compound	space group	case	method	remark	result	expt.
BaZnF4	P21/c	-	r2SCAN meta-GGA	-	volume 14.7 Å³ per atom	BaZnF4 (Cmc21): volume 14.79 Å³/atom (50 K, diffraction)
tetragonal MgCo<sub>2</sub>O<sub>4</sub> (magnesium cobaltite)	P4<sub>1</sub>22, tetragonal	-	r2SCAN meta-GGA	without scattering by spins	lattice thermal conductivity along a at 300 K by the Boltzmann equation in r2SCAN 30.47 W/(m K); lattice thermal conductivity along b at 300 K by the Boltzmann equation in r2SCAN 30.47 W/(m K); lattice thermal conductivity along c at 300 K by the Boltzmann equation in r2SCAN 32.13 W/(m K); mean lattice thermal conductivity with one isotope of each element at 300 K by the Boltzmann equation in r2SCAN 31.27 W/(m K); lattice thermal conductivity in its best direction at 300 K by the Boltzmann equation in r2SCAN 32.13 W/(m K)	-
Cu3In2GaSe6	C2	-	r2SCAN meta-GGA	-	net magnetic moment 0.00 μB per atom	-
hexagonal SrSi<sub>2</sub> (strontium disilicide)	P6<sub>3</sub>/mmc, hexagonal	spin-orbit: if heavy	r2SCAN meta-GGA	-	logarithmic mean energy of the phonons that couple in r2SCAN, with any correction for spin-orbit coupling 19.8 meV; London penetration depth without defects in r2SCAN, with any correction for spin-orbit coupling 54 nm; coherence length without defects in r2SCAN, with any correction for spin-orbit coupling 1601 nm; product of λ and the phonons' mean square energy in r2SCAN, with any correction for spin-orbit coupling 353 meV²	-
rhombohedral Sm<sub>7</sub>ScMo<sub>6</sub>O<sub>30</sub>	R-3, rhombohedral	-	r²SCAN+U	4f moments left out	net magnetic moment 0.00 μB per atom	-
orthorhombic LiLuF<sub>4</sub> (LLF)	Pbcn, orthorhombic	-	r2SCAN meta-GGA	-	calculated band gap 6.82 eV	LiLuF4 (scheelite, I41/a): band gap 10.4 eV (single crystal)
PbFCl-type neodymium oxychloride	-	(0 0 1) surface	r2SCAN meta-GGA	-	surface energy 0.26 J/m²	-
alpha-aluminum oxide	-	temperature: 300, grain: 20	HSE06 hybrid DFT	-	lattice thermal conductivity along c at 300 K by the Boltzmann equation in HSE06 38.65 W/(m K)	thermal conductivity 0.42 W/(cm K) (sapphire, single crystal, along c)